Benchmark for C18H20N2O4S2 (P-1)

Volume: calculated: r2SCAN+rVV10 9.31 Å³/atom | lab: 10.05 Å³/atom (293 K, diffraction)